According to DFT-r2SCAN, ordered Ga0.25Al0.75Sb0.5As0.5 (space group Pm) (-1% [010] uniaxial strain) has a cell volume per atom of 25.8 Å^3/atom.

According to DFT-r2SCAN, SrCrSbO4 (space group Pnma) has a magnetic moment per atom of 0.43 μB per atom.

At the DFT-PBEsol level, TaNbCN (space group R3m) shows a basal-plane ρλ of 6.794 10⁻¹⁶ Ω m² and a ρλ along the c-axis of 18.11 10⁻¹⁶ Ω m².

According to DFT-PBEsol, LuBa2Cu3O6 (lutetium barium copper oxide) (space group P4/mmm) (-2.4% biaxial strain in (001), no Poisson relaxation) has an E(ε) − E(0) of 18.27 meV/atom and a half-trace of the in-plane stress tensor (compression negative) of -9.334 GPa.

At the optB88-vdW level, InAgO (indium silver oxide) (space group Pma2) (-0.8% [010] uniaxial strain) shows a density of states within about 0.4 eV of the Fermi energy of 0.147 states/eV per atom.

According to DFT-PBEsol, cadmium sulphide (space group P63mc) has an E_form of -0.68 eV atom⁻¹. Measurements on CdS (hexagonal, P63mc) find a formation enthalpy of -161.9 kJ/mol.

At the DFT-PBE level, NaNdS2 (space group R-3m) shows a lowest Γ-point phonon frequency excluding acoustic modes (imaginary reported as negative) of 108.8 cm-1.

At the DFT-r2SCAN level, ordered Ge0.5Sn2.5N4 (space group I-4) shows an electron effective mass m* of 0.10 m₀.

At the rVV10 level, ScGe2InTe5 (space group P3m1) (under biaxial strain of +1% in the (0001) plane) shows an a-axis length of 4.321 angstrom, a unit-cell parameter c of 17.06 angstrom, a density ρ of 5.676 g cm⁻³, a mean nearest-neighbour distance of 2.958 angstrom, a shortest Ge–neighbor distance in the first coordination shell of 2.977 angstrom and a largest Ge–ligand distance in the first coordination shell of 3.150 angstrom.

According to DFT-PBEsol, zirconium silicate (space group Cmmm) (at 3 GPa) has a lowest Γ-point phonon frequency excluding acoustic modes (imaginary reported as negative) of 122.8 cm-1.

According to TPSS, TaNb2AsO10 (space group Pm) has a harmonic average of the effective mass of holes over crystal directions of 1.685 m₀.

At the DFT-PBEsol level, A-lanthana (under biaxial strain of -1.6% in the (0001) plane) shows an E(ε) − E(0) of 6.484 meV/atom and a half-trace of the in-plane stress tensor (compression negative) of -4.028 GPa.

At the LDA+U level, CrVO4-type PVO4 (in the ferromagnetic phase) shows a maximum local spin moment of 1.859 μ_B. As measured, PVO4 (Cmcm) has an ordered moment of 0.8 μB (for V, 2 K, neutron powder diffraction).

At the PBE+U level, NaCrP2O7 (space group P21) shows a maximum local spin moment of 2.920 μ_B.

According to PET-OMAD-S+D3(BJ) (machine-learned potential), yttrium scandate (space group P2/m) (+1% biaxial strain in (001), no Poisson relaxation) has an E(ε) − E(0) of 2.438 meV/atom and a half-trace of the in-plane stress tensor (compression negative) of 3.225 GPa.

At the DFT (LDA) level, KLaTe2 (potassium lanthanum telluride) (space group R-3m) shows an E_form of -1.50 eV atom⁻¹.

At the PET-MAD-S 1.6 (machine-learned potential) level, InAlNSb (space group Pmm2) shows an E_form of -0.24 eV atom⁻¹.

According to optB88-vdW, HfTe2 (space group P-3m1) (on the lattice of PdTe2) has a density of states within about 0.2 eV of the Fermi energy of 0.265 states/eV per atom and a Fermi-surface average of v_F of 4.721 10⁵ m/s.

At the DFT-r2SCAN level, TaWN2 (space group Pmm2) (+3% biaxial strain in the (010) plane) shows a theoretical band gap of 0.00 eV.

At the rev-vdW-DF2 level, SnZnSSe (space group P-6m2) (at 4 GPa) shows a cell volume per atom of 24.9 Å^3/atom.

At the DFT-PBEsol level, ordered Al0.75In0.25N (space group Pm-3m) shows a cell volume per atom of 9.6 Å^3/atom.

According to PET-MAD-S 1.6 (machine-learned potential), ordered Zr0.125Hf0.875Si (space group Pmmm) has an E_form of -0.46 eV atom⁻¹.

According to PET-MAD-S 1.6+D3(BJ) (machine-learned potential), zinc germanium nitride (space group R3m) has a lowest Γ-point phonon frequency excluding acoustic modes (imaginary reported as negative) of 133.1 cm-1.

At the DFT-PBEsol level, GaAlAs2 (space group P3m1) shows a cell volume per atom of 22.8 Å^3/atom.